Computed values

- ilmenite nickel titanate (R-3): DFT-PBE V/N 10.2 Å3/atom [experiment: volume 10.08 Å³/atom (diffraction)]
- monoclinic tantalum pentoxide (Ta2O5) (Cm), +1.6% uniaxial strain along [001]: DFT (r2SCAN) average electron effective mass 2.29 mₑ